DFT results

We ran Boltzmann equation in r2SCAN, with Ce's mass set to 40 on CeGaSbO6 (P312) (temperature: 300, grain: 20, mass of: Ce, mass: 40.0) and found that its relative coherence contribution to the lattice thermal conductivity at 300 K (BTE, r2SCAN, one element's mass changed) is 3.28 %, its relative weight of four-phonon processes in the scattering of heat-conducting phonons at 300 K after changing the mass of one atomic species (r2SCAN Boltzmann transport) is 2.6 %, its mean free path Λ50 at which the normalized cumulative κ_lat reaches 0.5 (r²SCAN BTE, one element's mass modified, T = 300 K) is 46.6 nm, its κph,a (300 K, r2SCAN BTE, modified mass for one atomic species) is 11.58 W/mK, its κl,b (300 K, BTE, r2SCAN, mass substitution on one element) is 11.58 W/mK and its r²SCAN Boltzmann transport lattice thermal conductivity κ_lat along c at 300 K with an artificial mass for one element is 9.69 W/mK.

We ran r²SCAN on CdBe3Te4 (P-43m) and found that its bulk modulus B is 53 GPa.

We ran r2SCAN+rVV10 on Ag3AuTe2 (I4132) and found that its net spin moment is 0.00 Bohr magnetons per atom.

We ran r²SCAN on a (101)-oriented surface of Mg6Au (Cmcm) and found that its work function Φ is 3.53 eV.

When α-Ga4GeO8 (C2/m) is calculated with r²SCAN, the density is 5.61 g/cm³, the energy relative to competing phases is 1 meV atom⁻¹ and the crystal binding energy relative to isolated atoms is 4.90 eV/atom.

We ran r2SCANh on Dy2O2S (P-3m1) and found that its atomic volume is 16.3 A^3/atom.

We ran r²SCAN on Nb4SnC2 (Cmcm) and found that its α²F-weighted log-average phonon energy from r2SCAN is 18.2 meV, its clean-limit London penetration depth (r2SCAN) is 85 nm, its clean-limit coherence length (r2SCAN) is 34 nm, its superconducting gap variation over the Fermi surface (r2SCAN) is 27 % and its λ⟨ω²⟩ (r2SCAN) is 617 meV².

We ran r2SCANh on DyO(NO3) (Aem2) and found that its atomic volume is 12.6 A^3/atom.

We ran HSEsol on InSbTe3 (R3m) and found that its atomic volume is 31.2 A^3/atom.

We ran Boltzmann equation in r2SCAN on HgCd2Zn2Se5 (I-4m2) and found that its proportion of κL due to wave-like phonon tunnelling at 300 K (Boltzmann equation, r2SCAN) is 10.00 %, its maximum-to-minimum directional phonon thermal conductivity ratio at 300 K from the r²SCAN functional is 2.84, its r2SCAN phonon thermal conductivity κph in the direction of poorest heat conduction at 300 K is 0.53 W/mK, its mean phonon Γ/ω (r2SCAN, 300 K) is 4.1 % and its κl,avg (300 K, phonon BTE, r2SCAN) is 1.19 W/mK.

When Ti6C5 (C2/m) is calculated with r2SCAN with the coupling to phonons, the Sommerfeld constant γ from r2SCAN is 8.67 mJ/(mol K²).

We ran PBEsol on L21 Cu2ZrAl and found that its E_f is -0.38 eV/atom.

We ran PBEsol on Hf5Al2C3 (R-3m) and found that its atomic volume is 15.5 A^3/atom.

We ran r²SCAN on Nb2BN (Cmcm) and found that its net spin moment is 0.00 Bohr magnetons per atom.

When Hf4ZrC5 (I4/m) is calculated with r²SCAN, the density is 11.40 g/cm³, the energy relative to competing phases is 3 meV atom⁻¹, the crystal binding energy relative to isolated atoms is 7.99 eV/atom and the DOS(EF) is 0.12 per eV per atom.

When BaSrZr2O6 (Cmmm) is calculated with r²SCAN, the elastic shear modulus is 96 GPa and the E is 239 GPa.

We ran r2SCAN+rVV10 on a (001)-oriented surface of Li4La3Sb4 (Immm) and found that its surface energy is 0.89 J/m².

When Ag2CuAsS4 (Pc) is calculated with r2SCAN+rVV10, the bulk modulus B is 68 GPa.

When Ca3VO6 (Cmc21) is calculated with r²SCAN, the net spin moment is 0.00 Bohr magnetons per atom.

When a (102)-oriented surface of Ti3NbO8 (P2/m) is calculated with r2SCAN+rVV10, the work function Φ is 4.91 eV.

When Cd5SeS4 (R3m) is calculated with derived from AMSET without the carriers' screening of phonons (r2SCAN's bands fitted to HSE06's, with spin-orbit coupling), and from the phonons' Boltzmann equation (r2SCAN+rVV10), the peak n-type ZT at 600 K with the lattice thermal conductivity scaled from 300 K is 0.083.

We ran r2SCAN+rVV10 on MgNiIn4 (I4/mcm) and found that its intermediate-to-maximum principal plasma frequency ratio is 0.70, its fraction of incident solar radiation absorbed by a flat surface is 29 %, its visible light transmission (VLT) at 10 nm film thickness is 12 %, its localised surface plasmon Q factor (−ε1/ε2) for 633 nm light is 0.31, its reflectance (633 nm) is 70 % and its polarization-dependent reflectance difference (633 nm) is 8 points.

When BaCa2(AsO4)2 (R-3) is calculated with r²SCAN, the elastic shear modulus is 38 GPa and the E is 99 GPa.

When La4Bi3Se (P2/c) is calculated with r2SCAN+rVV10, the atomic volume is 34.3 A^3/atom.

We ran r²SCAN on Ag2BeSnTe4 (I-4) and found that its net spin moment is 0.00 Bohr magnetons per atom.

When Sc5Ni2Sb (I4/mcm) is calculated with r²SCAN (remark: the magnetic order is undecided), the largest site-resolved magnetic moment is 0.09 Bohr magnetons, the saturation magnetisation μ_0M_s is 0.03 T and the magnitude of the spin polarisation P at the Fermi energy is 19 %.

We ran r2SCAN+rVV10 on a (100)-oriented surface of AsTeSe4 (C2/m) and found that its surface energy is 0.19 J/m².

We ran G₀W₀@r2SCAN, before the exciton on MgZn2Se3 (Cc) and found that its theoretical fundamental gap from G0W0 without electron–hole interaction is 3.27 eV.

When CuNbN2 (R-3m) is calculated with G0W0 for the filled bands (from r2SCAN, with r2SCAN's spin-orbit coupling), the theoretical G0W0 band gap is 0.42 eV, the upper VB width Wv (G0W0) is 7.59 eV and the theoretical G0W0 band gap minus upper valence band width is -7.17 eV. Experimentally, CuNbN2 (R-3m) has an optical gap of 1.3 eV (optical absorption onset).

We ran HSE06 on CdMoN2 (P63/mmc) and found that its theoretical electronic band gap is 0.00 eV.

We ran r²SCAN on GdBiTe3 (R3m) and found that its largest site-resolved magnetic moment is 7.03 Bohr magnetons, its saturation magnetisation μ_0M_s is 0.00 T and its energy by which FM order is favored over the best competing order is -1 meV per magnetic atom.

We ran r²SCAN on Sc2Pt (Pnma) and found that its elastic shear modulus is 29 GPa and its E is 78 GPa.